Simulation summary

Within BLYP, InGaBAlAs4 (Pm, monoclinic) is found to have a volume of 24 A^3/atom.
AgInSeTe (I212121) was studied in r2SCAN, where its lowest optical-branch frequency at the BZ center (negative for an imaginary mode) equals 24.40 1/cm, its average κL at 300 K equals 1.093 W/m-K and its orientation-averaged phonon thermal conductivity at 300 K for isotopically pure material equals 1.095 W/m-K.
Within r2SCAN, LaThN2I (P21/m) (remark: doubtful) is found to have a conduction-band effective mass of 0.91 mₑ.
Pt3CoO6 (Cmmm, orthorhombic) (at 4 GPa) was studied in PBEsol (remark: not the ground state), where its volume equals 11 A^3/atom.
Ga3PdIr2 (P4/mmm, tetragonal) (strained +4.5% in shear between [100] and [001]) was studied in optB88-vdW, where its N(E) within ~0.2 eV of EF equals 0.260 states/eV per atom, its strain energy equals 2.833 meV per atom and its tangential stress equals 1.516 GPa.
MnAgO2 (C2/m, monoclinic) (biaxially strained by -2% in the (100) plane) was studied in HSE06 (remark: not the ground state), where its lowest optical-branch frequency at the BZ center (negative for an imaginary mode) equals 76.92 1/cm.
BaSrCdF6 (Imm2) was studied in r²SCAN+SOC, where its formation energy equals -3.6 eV per atom.
When YNbO4 (monoclinic fergusonite, C2/c) is measured, the band gap is 4.55 eV (powder, UV-vis diffuse reflectance). YNbO4 (P2/c) was studied in r²SCAN+D3(BJ)-ATM, where its calculated bandgap equals 3.9 eV.
Within MACE-MPA-0 (machine-learned potential), Mg2V2O7 (P-1) (+1.6% uniaxial strain along [100]) is found to have a strain energy of 1.031 meV per atom and a uniaxial stress σ (positive in tension) of 1.643 GPa.
Within HSE06, Sb2Ti4O11 (C2/m, monoclinic) is found to have an average bond length from Sb to its 5 closest atoms of 2.272 Å.
Within PET-MAD-S 1.6 (machine-learned potential), Ga2Cu2STe3 (C2, monoclinic) is found to have a lowest optical-branch frequency at the BZ center (negative for an imaginary mode) of 60.18 1/cm.
Nb2HfN (P4/nmm, tetragonal) (biaxially strained by +2% in the (001) plane) was studied in HSE06, where its calculated bandgap equals 0.0 eV.
Within rVV10, W2BiAuO8 (P-1, triclinic) is found to have a conduction-band effective mass of 1.17 mₑ.
Within HSE06, MgCa2N2 (C2/m, monoclinic) is found to have a lowest optical-branch frequency at the BZ center (negative for an imaginary mode) of 142.7 1/cm.
Within PBEsol, Mo3Zr3N4 (R32, rhombohedral) is found to have a room-temperature resistivity of 67 μΩ cm.
NaAg2InCl6 (R3) (-4.5% biaxial strain in the (0001) plane, other dimensions held) was studied in HSE06, where its calculated direct band gap equals 3.468 eV.